LiBiSbCl in R3m, at 1 GPa by DFT-LDA -> electron band mass 0.25 mₑ
TiYLu2O6 in R32, no. 155 by GGA-PBE (remark: doubtful) -> electron band mass 3.44 mₑ
HfTiO4 in Pc by r2SCAN meta-GGA (remark: doubtful) -> electron band mass 2.77 mₑ
CsH2PO4 in P21/m, no. 11, +1.5% isotropic strain within the (001) plane by LAK -> electron band mass 0.47 mₑ
RbInS2 in I4/mcm, no. 140 by WC -> electron band mass 0.28 mₑ
ZrSSe, nanosheet, +2% equibiaxial in-plane strain by GGA-PBE -> electron band mass 0.48 mₑ
cristobalite-type BPO4 in I-4, no. 82, uniaxial strain ε = -0.5% along [100] by r2SCAN meta-GGA -> electron band mass 0.56 mₑ
chalcopyrite NaPN2, -2.4% (001) biaxial strain, out-of-plane dimension fixed by GGA-PBE -> electron band mass 0.81 mₑ
ZrTiO4 in Cm, no. 8 by DFT-LDA -> electron band mass 1.78 mₑ
LuF3 in P-3c1, no. 165, uniaxial strain ε = +1.2% along [0001] by PBE+D3 -> electron band mass 0.49 mₑ
Rb2Sn2O3 in R-3m, no. 166 by AM05 (remark: doubtful: the differences between the cells may be largely numerical noise or rounding) -> electron band mass 0.33 mₑ
Pb3Ti2SnO9 in Cm, no. 8 by GGA-PBE (remark: doubtful) -> electron band mass 0.90 mₑ
SnHfO4 in P-421m, no. 113 by WC -> electron band mass 0.37 mₑ
tetragonal LaOCl in P4/nmm, no. 129, +4.5% isotropic strain within the (100) plane by LAK -> electron band mass 0.92 mₑ
SnSi3O8 in R3m, no. 160 by GGA-PBEsol -> electron band mass 0.76 mₑ
Cs2MnS2 in Ibam, no. 72 by r2SCAN meta-GGA -> electron band mass 0.75 mₑ
GeSi3O8 in P2/m, no. 10, +2% isotropic strain within the (001) plane by GLLB-SC -> electron band mass 0.47 mₑ
theta-Al2O3 by GGA-PBEsol -> electron band mass 0.37 mₑ
Zn2HfSnO6 in R3, +2.4% biaxial strain in the (11-20) plane by GGA-PBEsol -> electron band mass 0.28 mₑ
Ge7Si5 in Cm by GLLB-SC (remark: doubtful) -> electron band mass 0.28 mₑ
Na6LiAgS4 in C2/m, no. 12 by GGA-PBEsol -> electron band mass 0.35 mₑ
Zr3HfO8 in P4/mmm, no. 123, at 4.5 GPa by DFT-LDA -> electron band mass 0.73 mₑ
Y2InGaO6 in P-3m1, no. 164 by GGA-PBEsol -> electron band mass 0.23 mₑ
MgGeO2 in P4mm, no. 99 by vdW-DF-cx -> electron band mass 0.82 mₑ
NbOCl3 in P-421m, no. 113, uniaxial strain ε = +1.2% along [100] by r2SCAN+D3(BJ) (remark: doubtful: the differences between the cells may be largely numerical noise or rounding) -> electron band mass 6.96 mₑ
HgZn2S3 in P3m1, no. 156, -1% isotropic strain within the (0001) plane by GGA-PBEsol -> electron band mass 0.09 mₑ
α-Ga2O3 in R-3c, no. 167, -0.5% isotropic strain within the (0001) plane by GGA-PBE -> electron band mass 0.21 mₑ; vs experimental value: Ga2O3 (alpha (corundum, rhombohedral), R-3c): electron mass 0.316 m_e (film, along c, infrared ellipsometry)
Na2TiMoO6 in R3, no. 146, -1.5% isotropic strain within the (0001) plane by GGA-PBEsol (remark: doubtful) -> electron band mass 1.19 mₑ
Al6P4SbAs in Pm, no. 6 by GGA-PBEsol (remark: doubtful) -> electron band mass 0.30 mₑ
Ba2LaNbO6 in C2/m, no. 12 by r2SCAN meta-GGA -> electron band mass 0.81 mₑ
delafossite InAgO2 in R-3m, on the lattice of LuAgO2 by GGA-PBEsol (remark: doubtful: the gap is so narrow that the bands may be inverted) -> electron band mass 0.30 mₑ
Ti2SiGeO8 in Immm, no. 71, +1% isotropic strain within the (001) plane by r2SCAN meta-GGA -> electron band mass 0.73 mₑ